DFT results

r2SCAN+rVV10 predicts that a sheet of Ga2TeSe [C2/m] (3 layers) has a cleavage energy of 0.24 J/m2.
GGA-PBEsol predicts that Al1 Mn1 Si1 [I4mm] has a bulk modulus of 182 GPa.
r²SCAN gives the (11-20) surface of RbCaCl3 [R3c] (15.1 Å film) an electron affinity of 1.84 eV.
SevenNet-l3i5+D3(BJ) (machine-learned potential) predicts that Ga2S3 [Cm] has a volume of 23.2 Å³/atom. In the lab, Ga2S3 (Cc) shows a volume of 21.34 Å³/atom (294 K, diffraction).